Simulation summary

[r2SCAN+U] brownmillerite Fe2Ca2O5: bulk modulus = 138 GPa
[r²SCAN] BeB2O4 (Pna21): bulk modulus = 207 GPa
[r2SCAN+rVV10] cinnabar-type HgSe: bulk modulus = 25 GPa [lab value: HgSe (F-43m): bulk modulus 50 GPa]
[r²SCAN] Ru2Co4MnB5 (P-3m1): bulk modulus = 215 GPa